{"compound": "NiSi4Ta3", "space_group": "Pm", "system": "-4.5% equibiaxial strain in (001)", "method": "RPBE", "remark": "doubtful: the average over energy may be far from the value at the Fermi level itself, and can even change the other way", "D(E) averaged from about 0.2 eV below to about 0.2 eV above E_F [states/eV per atom]": 0.387}
{"compound": "epsilon-InSe", "space_group": "P-6m2", "system": "-3% biaxial strain in the (0001) plane", "method": "PET-OMAD-S+D3(BJ) (machine-learned potential)", "remark": "without LO-TO splitting", "top zone-centre optical mode [1/cm]": 243, "experiment": "unstrained InSe (P-6m2): highest zone-centre phonon = 226 cm⁻¹ (Raman scattering)"}
{"compound": "Ca3OSi", "space_group": "Imma", "system": "+1% equibiaxial strain in (001)", "method": "PBE", "elastic strain energy [meV atom⁻¹]": 1.566, "average in-plane stress (σ_xx + σ_yy)/2 (tensile > 0) [GPa]": 1.277}
{"compound": "As4MgSi2Zn", "space_group": "I-4", "system": "-1.2% uniaxial deformation along [110]", "method": "PBEsol", "hole effective mass (harmonic mean over directions) [mₑ]": 0.188, "elastic strain energy [meV atom⁻¹]": 0.912, "tension-positive uniaxial stress [GPa]": -1.066}
{"compound": "ordered W0.75Mo0.25O3", "space_group": "Amm2", "method": "PBEsol", "remark": "doubtful", "effective mass of electrons [mₑ]": 0.23}
{"compound": "Be3O4Zn", "space_group": "Amm2", "system": "under +2.4% shear between [001] and [010]", "method": "PBEsol", "avg. NN distance r_NN [angstrom]": 1.659, "shortest O nearest-neighbour distance [angstrom]": 1.587, "longest O bond length in the first coordination shell [angstrom]": 1.949}
{"compound": "ordered Sn0.25Si0.75", "space_group": "P3m1", "method": "MACE-MPA-0 (machine-learned potential)", "atomic volume [Å3/atom]": 24.0}
{"compound": "Ge2NiPd2Ru", "space_group": "P-4m2", "method": "PBE", "a-axis lattice constant [angstrom]": 3.695, "length of lattice vector c [angstrom]": 6.475, "mass per unit volume [g/cc]": 9.727, "avg. NN distance r_NN [angstrom]": 2.454}
{"compound": "HfPt3Se8", "system": "sheet", "method": "PBE", "calculated minimum direct band gap [eV]": 0.927}
{"compound": "A15 AlV3", "method": "PBEsol", "calculated electronic band gap [eV]": 0.00, "experiment": "band gap = 0 eV (A15, a metal, no gap)"}
{"compound": "ordered Zr0.25Ti0.75O2", "space_group": "Cm", "system": "-3% equibiaxial strain in (100)", "method": "PBE", "a-axis lattice constant [angstrom]": 12.86, "b [angstrom]": 3.712, "length of lattice vector c [angstrom]": 6.531, "mass per unit volume [g/cc]": 4.011, "avg. NN distance r_NN [angstrom]": 1.872, "shortest O nearest-neighbour distance [angstrom]": 1.742}
{"compound": "HfO8TiZr2", "space_group": "C222", "method": "PBEsol", "min. optical phonon freq. at Γ (imag. as negative) [1/cm]": 93.47, "average high-frequency dielectric constant": 4.872, "mean long-wavelength refractive index": 2.207}